Simulation summary

crystal	space group	method	cell volume per atom [Å^3/atom]	experiment
BaPbCr₂O₅	#129	r2SCAN+U	14	-
ZnHfRuO₆	#30	r²SCAN	11	-
BaSrTiF6	Pc	r2SCAN+U	16	-
NiCu4P2	Cmcm	r2SCAN+rVV10	13	-
Nd₂Tb₄O₈(O₂)	#12	r²SCAN	14	-
ZrCo₃Ge₃	#139	r²SCAN	14	-
Zr₂TiN₄	#62	r²SCAN	13	-
CoNi3	Pmma	r²SCAN	11	-
BaLaCu₂O₄	#51	HSE06	16	-
BaIn₂Se₄	#97	r²SCAN	32	-
SrNbVO₆	#5	r²SCAN	15	-
NiTiGeO₅	#2	r2SCAN+U	10	-
HgCd₂BeTe₄	#82	r2SCAN+rVV10	31	-
NbRuS4	Pnma	r2SCAN+rVV10	17	-
ordered Cs₀.₅Li₀.₅F	#140	r²SCAN	20	Cs0.5Li0.5F (C2/c): volume 17.88 Å³/atom (diffraction)
ThMn3Ni2	P6/mmm	r²SCAN	16	-